First-principles data

[r2SCAN] Ca2PtAu (110) (P4/mmm), slab thickness = 9.9 Å (remark: doubtful): density of electronic states g(E) within roughly 0.2 eV on either side of the Fermi level = 0.459 states/eV per atom
[optB88-vdW] HfAuAg (P4/nmm): density of electronic states g(E) within roughly 0.4 eV on either side of the Fermi level = 0.404 states/eV per atom
[PET-OMat-S (machine-learned potential)] KHI2 (I4/mcm): lowest zone-center optical phonon frequency (negative if imaginary) = 32.89 cm^-1
[PBEsol] Sc3GeTe2 (C2/c): Debye temperature Θ_D from the average sound velocity = 328.4 K
[HISS] V3PO7 (R3m): highest spin moment of any atom = 1.642 μ_B
[r2SCAN] InCrO3 (10-11) (R-3), slab thickness = 8.6 Å: EA = 4.6 eV
[PBEsol] Sm2O3 (P-3m1), (0001) surface, 5.8 Å film: nearest-neighbor distance averaged over all atoms = 2.315 Å, extent of the slab's atomic coordinates along the surface normal = 4.040 Å, minimum distance between any two atoms = 2.251 Å
[r²SCAN+SOC] Ta2RuCo5 (Cmmm), substitutional zirconium impurity at the tantalum site (Zr_Ta), 1 out of 8: density of electronic states g(E) within roughly 0.4 eV on either side of the Fermi level = 0.968 states/eV per atom
[HISS] RhAl3 (P63/mmc), (11-20) surface, 10.6 Å film (remark: doubtful: it includes the strain energy of another functional's geometry): surface energy σ = 1.4 J m⁻²
[HISS] CaCo4In6 (I-42m): magnetic moment per atom = 0.6 Bohr magnetons per atom
[TM] SnPtS4 (P-3m1), neutral tin self-interstitial (Sn_i), simulation box of 36 atoms (remark: doubtful): total magnetization of the cell = 0.188 μ_B, highest spin moment of any atom = 0.011 μ_B
[PBEsol] B5N4P (I-4m2), substitutional carbon impurity at the nitrogen site (C_N) (site 2 of 2), 12.5% C doping: density of electronic states g(E) within roughly 0.4 eV on either side of the Fermi level = 0.053 states/eV per atom
[r2SCAN] In5AlAs3Sb3 (Pm), neutral indium vacancy (V_In) (site 1 of 5), simulation box of 24 atoms: average outward displacement of the defect's nearest neighbors = -0.267 Å, maximum atomic displacement in the host lattice = 0.470 Å
[rVV10] PdTeO3 (P21/m): lowest zone-center optical phonon frequency (negative if imaginary) = 85.50 cm^-1
[r2SCAN] AcOBr (101) (P4/nmm), slab thickness = 11.1 Å: surface energy σ = 0.8 J m⁻²
[MS-PBEl] Ni3Cu7 (C2/m): calculated band gap = 0.0 eV
[rev-vdW-DF2] Ca2Pt2Sn (C2/m), substitutional indium impurity at the tin site (In_Sn), 1 out of 6: density of electronic states g(E) within roughly 0.4 eV on either side of the Fermi level = 0.473 states/eV per atom
[MS-B86bl] Zr5P2Se4 (C2/m): density of electronic states g(E) within roughly 0.4 eV on either side of the Fermi level = 0.325 states/eV per atom
[BEEF-vdW] Pt2Al3 (P-3m1), Pb substituting for Al (11-fold site), 1 in 27: substitution energy = 2.5 eV
[r²SCAN+D3(BJ)+SOC] AgAl (100) (P4/nmm), slab thickness = 8.6 Å: WF = 4.1 eV
[PBEsol] Zn5Hg3Se4Te4 (Cm): mixing energy relative to Zn2SeTe and Hg2SeTe in the P3m1 structure = 15.32 meV per atom
[SOGGA] Sc4TiIn5 (101) (P4/mmm), slab thickness = 9.3 Å: density of electronic states g(E) within roughly 0.2 eV on either side of the Fermi level = 0.943 states/eV per atom, spin polarization near E_F = 12.59 %, highest spin moment of any atom = 0.388 μ_B
[HSE06] NbCo2Ga (Fm-3m), (110) surface, 8.3 Å film: calculated band gap = 0.0 eV
[MACE-MPA-0+D3(BJ) (machine-learned potential)] ordered Sr0.75Ca0.25O (Cmmm), substitutional phosphorus impurity at the oxygen site (P_O) (next to 2 Ca and 4 Sr), 1 out of 16: substitution energy = 6.2 eV
[r²SCAN+rVV10] Zr2TiS3Se3, substitutional tantalum impurity at the zirconium site (Ta_Zr) (next to 3 S and 3 Se) in a sheet, 1 out of 6: substitution energy = 1.9 eV
[rSCAN] Br5 Rb1 Sn2 (Fmmm, #69), potassium dopant on a rubidium site, substituted fraction x = 1/4: calculated largest gap near E_F = 2.594 eV, calculated energy of the lowest unoccupied state relative to the highest occupied state = 2.594 eV [expt.: undoped Br5 Rb1 Sn2 (I4/mcm): optical gap 3.2 eV (powder, optical spectroscopy)]
[HSE06] Mg3LaY2Ag3 (Amm2) (remark: doubtful: it includes the strain energy of another functional's geometry): ΔH_f = -0.3 eV/atom
[PBEsol] Rb2K2OBr2 (I4/mmm) (remark: doubtful): harmonic average of the effective mass of holes over crystal directions = 1.488 m_e
[PBEsol] Sr2MgIn7 (P-4m2), neutral carbon interstitial (C_i), 30-site supercell, all Δμ = 0 relative to the elemental phases: formation energy = 3.3 eV
[mBEEF] SnMoSe4 (Cm), 2D form, 4-layer: WF = 5.8 eV
[PBEsol] V2CGe (R3m): Debye temperature Θ_D from the average sound velocity = 610.5 K
[PBEsol] rock-salt BaO (Fm-3m), Si substituting for O, 3.7% Si: calculated energy of the lowest unoccupied state relative to the highest occupied state = 0.000 eV